DFT results

LAK predicts that Mg2PbPBr3 (P4/mmm) has an electronic DOS in a window of about ±0.2 eV centered on the Fermi energy of 0.073 states/eV per atom.
PW91 gives Zr2HfLi (Pmm2, no. 25) (under uniaxial strain of +1.5% in the [001] direction, other dimensions fixed) an electronic DOS in a window of about ±0.2 eV centered on the Fermi energy of 1.241 states/eV per atom and an average electron speed at the Fermi level of 2.455 10⁵ m/s.
DFT-PBEsol gives MoSnS3Te (P3m1, no. 156) an electronic DOS in a window of about ±0.2 eV centered on the Fermi energy of 0.412 states/eV per atom.
DFT-PBEsol predicts that γ′-AlNi3 (Pm-3m) has an electronic DOS in a window of about ±0.2 eV centered on the Fermi energy of 0.894 states/eV per atom, an average electron speed at the Fermi level of 2.384 10⁵ m/s, a spin polarisation in the vicinity of the Fermi level of -39.36 %, a maximum local spin moment of 0.240 μ_B, a directionally averaged bare plasma frequency of 4.391 eV and a direction-averaged resistivity scaling figure of merit (ρ_0λ) of 9.507 10⁻¹⁶ Ω m². When it is measured, the ordered moment is 0.075 μB (cubic Cu3Au type (L1_2), for Ni, magnetisation).
DFT-PBE predicts that Ni3PtSi4 (R3, no. 146) ((0001) plane strained biaxially by -3%) has an electronic DOS in a window of about ±0.2 eV centered on the Fermi energy of 0.400 states/eV per atom, an E_strain of 13.66 meV/atom and an average in-plane normal stress (+ tensile, − compressive) of -5.859 GPa.
DFT-PBE predicts that CuRu (Pm-3m) (on the lattice of TiRu) has an electronic DOS in a window of about ±0.2 eV centered on the Fermi energy of 1.597 states/eV per atom, an average electron speed at the Fermi level of 3.136 10⁵ m/s and a maximum local spin moment of 0.000 μ_B.
DFT-PBE predicts that NiZnAl2 (P21/m) (+1% biaxial strain in the (010) plane) has an electronic DOS in a window of about ±0.2 eV centered on the Fermi energy of 0.304 states/eV per atom, an E_strain of 1.352 meV/atom and an average in-plane normal stress (+ tensile, − compressive) of 1.717 GPa.
PBE+D3(BJ) gives VMoS3Se (P3m1, no. 156) an electronic DOS in a window of about ±0.2 eV centered on the Fermi energy of 0.338 states/eV per atom, a spin polarisation in the vicinity of the Fermi level of -45.85 % and a maximum local spin moment of 0.681 μ_B.
DFT (LDA) predicts that NbTiCSi (R3m, no. 160) has an electronic DOS in a window of about ±0.2 eV centered on the Fermi energy of 0.595 states/eV per atom and an average electron speed at the Fermi level of 4.053 10⁵ m/s.
DFT-PBE gives ordered Mo3Ga0.5Al0.5 (Pm-3, no. 200) an electronic DOS in a window of about ±0.2 eV centered on the Fermi energy of 0.444 states/eV per atom.
DFT-r2SCAN gives cubic RuSrO3 (P = 2.5 GPa) an electronic DOS in a window of about ±0.2 eV centered on the Fermi energy of 0.236 states/eV per atom, a spin polarisation in the vicinity of the Fermi level of -63.82 % and a maximum local spin moment of 1.493 μ_B. In experiments on RuSrO3 (perovskite, Pnma) at ambient pressure, the ordered moment is 1.4 μB (for Ru, neutron diffraction).
DFT (LDA) gives tetragonal GaMn3 an electronic DOS in a window of about ±0.2 eV centered on the Fermi energy of 1.250 states/eV per atom, an average electron speed at the Fermi level of 2.203 10⁵ m/s, a spin polarisation in the vicinity of the Fermi level of -14.92 % and a maximum local spin moment of 1.669 μ_B. As measured, it has an ordered moment of 3.29 μB (D0_22, for Mn, 2b site, total magnitude, tilted 21 deg from c-axis, neutron diffraction).
SCAN gives Sn4C3Ge (Pmm2) an electronic DOS in a window of about ±0.2 eV centered on the Fermi energy of 0.202 states/eV per atom.
WC gives Pd3Mn3AsP2 (P-6, no. 174) an electronic DOS in a window of about ±0.2 eV centered on the Fermi energy of 0.650 states/eV per atom, a spin polarisation in the vicinity of the Fermi level of -18.95 % and a maximum local spin moment of 3.413 μ_B.
DFT-r2SCAN gives Ga2NbSc (Pmm2, no. 25) an electronic DOS in a window of about ±0.2 eV centered on the Fermi energy of 0.630 states/eV per atom and an average electron speed at the Fermi level of 3.285 10⁵ m/s.
GFN1-xTB (tight binding) gives SiGe2C (P-4m2) (+1% uniaxial strain along [100]) an electronic DOS in a window of about ±0.2 eV centered on the Fermi energy of 0.092 states/eV per atom, an E_strain of 0.622 meV/atom and a uniaxial stress (+ tensile, − compressive) of 1.131 GPa.
DFT (LDA) gives Ga3Y (Pm-3m, no. 221) an electronic DOS in a window of about ±0.2 eV centered on the Fermi energy of 0.435 states/eV per atom.
PW91 predicts that Pd5AuSn2 (Amm2) has an electronic DOS in a window of about ±0.2 eV centered on the Fermi energy of 0.374 states/eV per atom.
DFT-PBEsol predicts that WOS (Cmmm, no. 65) has an electronic DOS in a window of about ±0.2 eV centered on the Fermi energy of 0.372 states/eV per atom.
PW91 gives B2 AlCo (under uniaxial strain of +2.25% in the [001] direction, other dimensions fixed) an electronic DOS in a window of about ±0.2 eV centered on the Fermi energy of 0.436 states/eV per atom.
DFT-r2SCAN gives IrInP (F-43m) an electronic DOS in a window of about ±0.2 eV centered on the Fermi energy of 0.503 states/eV per atom and an average electron speed at the Fermi level of 5.896 10⁵ m/s.
DFT-r2SCAN predicts that NbZrHfN3 (I4mm, no. 107) ((001) plane strained biaxially by +1.6%) has an electronic DOS in a window of about ±0.2 eV centered on the Fermi energy of 0.339 states/eV per atom, an E_strain of 12.03 meV/atom and an average in-plane normal stress (+ tensile, − compressive) of 10.03 GPa.
WC gives Mn4N (Pm-3m, no. 221) (remark: doubtful) an electronic DOS in a window of about ±0.2 eV centered on the Fermi energy of 0.952 states/eV per atom, a spin polarisation in the vicinity of the Fermi level of 59.62 % and a maximum local spin moment of 2.775 μ_B. Experiment gives it an ordered moment of 0.9 μB (for Mn, face-centre site).
revTPSS predicts that Ru3YSi2 (P6/mmm, no. 191) ((11-20) plane strained biaxially by -0.5%) has an electronic DOS in a window of about ±0.2 eV centered on the Fermi energy of 0.889 states/eV per atom.
vdW-DF-cx gives cuprostibite (Cu2Sb) an electronic DOS in a window of about ±0.2 eV centered on the Fermi energy of 0.286 states/eV per atom.
DFT (LDA) gives Al2O2Se (I4/mmm, no. 139) an electronic DOS in a window of about ±0.2 eV centered on the Fermi energy of 0.133 states/eV per atom.
DFT-PBE gives NiZr2P (P2_1/m, no. 11) an electronic DOS in a window of about ±0.2 eV centered on the Fermi energy of 0.745 states/eV per atom.
rSCAN predicts that zinc blende BiGa (F-43m, no. 216) (P = 1 GPa) has an electronic DOS in a window of about ±0.2 eV centered on the Fermi energy of 0.060 states/eV per atom.
DFT-PBEsol gives RuPdZn2 (Pmm2) (+1% biaxial strain in the (010) plane) an electronic DOS in a window of about ±0.2 eV centered on the Fermi energy of 0.728 states/eV per atom and an average electron speed at the Fermi level of 3.558 10⁵ m/s.
DFT-PBEsol gives an isolated sheet of WVSe4 an electronic DOS in a window of about ±0.2 eV centered on the Fermi energy of 0.555 states/eV per atom, a spin polarisation in the vicinity of the Fermi level of -7.99 % and a maximum local spin moment of 0.484 μ_B.
DFT-PBE gives InB2Sb3 (P3m1, no. 156) an electronic DOS in a window of about ±0.2 eV centered on the Fermi energy of 0.367 states/eV per atom.
DFT-PBE predicts that CuAl (R-3m, no. 166) has an electronic DOS in a window of about ±0.2 eV centered on the Fermi energy of 0.349 states/eV per atom and an average electron speed at the Fermi level of 8.951 10⁵ m/s.